Q: What does r2SCAN meta-GGA give for orthorhombic LiCa₂Ge₆ (#38)?
A: The density is 4.68 g/cm³, the energy above competing phases is 161 meV/atom, the cohesive energy is 3.51 eV/atom and the states at Fermi level is 0.35 per eV per atom.

Q: What does HSE06 hybrid DFT give for monoclinic CsKCdSiTe₄ (#15)?
A: The computed band gap is 1.73 eV.

Task: estimate the Boltzmann equation in r2SCAN result for orthorhombic Be₂NiO₃ (#36).
Answer: share of the lattice thermal conductivity that is tunnelling between modes at 300 K by the Boltzmann equation in r2SCAN 2.74 % and mean width of the phonons, as a share of their frequency, at 300 K by the Boltzmann equation in r2SCAN 1.29 %

Task: estimate the r2SCAN meta-GGA result for CuZn2Au3Si2Te8 (P-4).
Answer: bulk modulus 55 GPa

Task: estimate the r2SCAN meta-GGA result for orthorhombic GeSb₄Te₆I₂ (#20).
Answer: net moment 0.00 μB/atom

Q: What does r2SCAN meta-GGA give for trigonal NaAgZn₄Sc₂O₈ (#164)?
A: The lattice thermal conductivity along a at 300 K by the Boltzmann equation in r2SCAN is 16.20 W/(m K), the lattice thermal conductivity along b at 300 K by the Boltzmann equation in r2SCAN is 16.20 W/(m K), the lattice thermal conductivity along c at 300 K by the Boltzmann equation in r2SCAN is 5.00 W/(m K), the free path beyond which half of the heat is carried at 300 K by the Boltzmann equation in r2SCAN is 31.2 nm, the mean lattice thermal conductivity with one isotope of each element at 300 K by the Boltzmann equation in r2SCAN is 13.15 W/(m K) and the share of the heat-carrying phonons' scattering that is by four-phonon collisions at 300 K by the Boltzmann equation in r2SCAN is 9.1 %.

Q: What does r2SCAN meta-GGA give for the (10-10) facet of rhombohedral Cs₄Zn₇Sn₆Sb₁₀ (#161) (remark: may be polar)?
A: The surface energy is 0.41 J/m2.

Q: What does HSE06 hybrid DFT give for monoclinic CuAl₂GeSiAs₅ (#5)?
A: The net moment is 0.00 μB/atom.

Q: What does an optimally tuned hybrid with spin-orbit coupling give for triclinic K₃TaNb₂(BO₃)₆ (#2)?
A: The computed band gap is 5.73 eV.

Task: estimate the r2SCAN meta-GGA result for rhombohedral TaW₃O₉F₃ (#155).
Answer: energy of formation -2.58 eV/atom

Q: What does r2SCAN, from the optical spectrum give for tetragonal KLiZnSbP (#129)?
A: The plasma energy of the free electrons is 5.06 eV.

Q: What does r2SCAN+D4 give for monoclinic Bi₂S₅ (#5)?
A: The energy of formation is -0.29 eV/atom.

Q: What does optB86b-vdW give for trigonal PtHg₂ (#164)?
A: The density is 17.32 g/cm³, the energy above competing phases is 200 meV/atom and the states at Fermi level is 0.35 per eV per atom.
In the lab, PtHg2 (PtHg2 type, tetragonal, P4/mmm) shows a density of 15.6 g/cm³ (calculated from lattice parameters).

Q: What does r2SCAN+U give for cubic Cs₂Ni₂W₃O₁₂ (#198) (temperature: 300) (remark: without scattering by spins)?
A: The lattice thermal conductivity in its best direction at 300 K by the Boltzmann equation in r2SCAN+U is 0.77 W/(m K), the mean lattice thermal conductivity with one isotope of each element at 300 K by the Boltzmann equation in r2SCAN+U is 0.77 W/(m K), the lattice thermal conductivity along a at 300 K by the Boltzmann equation in r2SCAN+U is 0.77 W/(m K), the lattice thermal conductivity along b at 300 K by the Boltzmann equation in r2SCAN+U is 0.77 W/(m K) and the lattice thermal conductivity along c at 300 K by the Boltzmann equation in r2SCAN+U is 0.77 W/(m K).

Q: What does r2SCAN+rVV10 give for hexagonal KAl₃SnP₄ (#186)?
A: The energy of formation is -0.61 eV/atom.

Task: estimate the r2SCAN meta-GGA result for the (110) facet of tetragonal AlAsO₄ (#82) (remark: may be polar).
Answer: surface energy 1.35 J/m2

Task: estimate the r2SCAN+rVV10 result for tetragonal LiGaGe₂P₄ (#121).
Answer: density 3.62 g/cm³, energy above competing phases 39 meV/atom and cohesive energy 3.64 eV/atom

Task: estimate the r2SCAN meta-GGA result for rhombohedral Ca₂Ni₉Al₈ (#166).
Answer: density 5.25 g/cm³, energy above competing phases 46 meV/atom, cohesive energy 4.47 eV/atom and states at Fermi level 0.47 per eV per atom

Task: estimate the r2SCAN meta-GGA result for monoclinic ordered PbHf₀.₅Ti₀.₅O₃ (#7).
Answer: net moment 0.00 μB/atom

Q: What does rev-vdW-DF2 give for cubic (NH₄)₂SiF₆ (#225)?
A: The net moment is 0.00 μB/atom.

Q: What does r2SCAN+rVV10 give for monoclinic SrPdH₄ (#15)?
A: The density is 4.60 g/cm³, the energy above competing phases is 22 meV/atom and the cohesive energy is 3.10 eV/atom.

Task: estimate the r2SCAN+U result for rhombohedral Ni₄MnO₅ (#166) (temperature: 300) (remark: without scattering by spins).
Answer: lattice thermal conductivity in its best direction at 300 K by the Boltzmann equation in r2SCAN+U 22.47 W/(m K), mean lattice thermal conductivity with one isotope of each element at 300 K by the Boltzmann equation in r2SCAN+U 22.80 W/(m K), lattice thermal conductivity along a at 300 K by the Boltzmann equation in r2SCAN+U 22.19 W/(m K), lattice thermal conductivity along b at 300 K by the Boltzmann equation in r2SCAN+U 22.19 W/(m K) and lattice thermal conductivity along c at 300 K by the Boltzmann equation in r2SCAN+U 22.47 W/(m K)

Task: estimate the r2SCAN meta-GGA result for tetragonal TaO₂ (#141).
Answer: bulk modulus 218 GPa

Q: What does r2SCAN+U give for langasite-type Sr₃Fe₃NbSi₂O₁₄ (remark: the magnetic order is undecided)?
A: The net moment is 0.22 μB/atom.

Task: estimate the HSEsol result for tetragonal ordered Mg₀.₂Zn₀.₈Te (#82).
Answer: energy of formation -0.66 eV/atom

Task: estimate the r2SCAN+rVV10 result for cubic HgTe₂ (#205).
Answer: net moment 0.00 μB/atom

Q: What does G₀W₀@r2SCAN give for Sb4TeS5 (Pmn21) (start: r²SCAN, carriers: electrons)?
A: The electron mass by G0W0, in the lightest direction is 0.25 mₑ, the electron mass by G0W0, in the heaviest direction is 4.26 mₑ, the assured density-of-states mass of the electrons by G0W0 is 1.32 mₑ, the complexity factor of the electrons by G0W0 is 3.2 and the assured complexity factor of the electrons by G0W0 is 3.2.

Q: What does DFT (PBEsol) give for cubic Ba₂CeTcO₆ (#225)?
A: The shear modulus is 66 GPa and the Young's modulus is 172 GPa.

Task: estimate the r2SCAN meta-GGA result for monoclinic ordered CsHg₀.₇₅Zn₀.₂₅In₀.₅Al₀.₅Te₃ (#15).
Answer: lattice thermal conductivity along b at 300 K by the Boltzmann equation in r2SCAN 0.29 W/(m K), free path beyond which half of the heat is carried at 300 K by the Boltzmann equation in r2SCAN 23.9 nm, share of the heat-carrying phonons' scattering that is by four-phonon collisions at 300 K by the Boltzmann equation in r2SCAN 25.3 % and lattice thermal conductivity in its best direction at 300 K by the Boltzmann equation in r2SCAN 0.29 W/(m K)

Task: estimate the r2SCAN meta-GGA result for cubic MgO (#225).
Answer: computed band gap 5.73 eV
As measured, it has a band gap of 7.8 eV.

Q: What does r2SCAN meta-GGA give for the (100) surface of RuBe3 (Pmma)?
A: The surface energy is 2.76 J/m2.

Q: What does r2SCAN, for one domain at 0 K give for orthorhombic BaCdSiO₄ (#40)?
A: The size of the longitudinal piezoelectric coefficient d along c is 0.1 pC/N.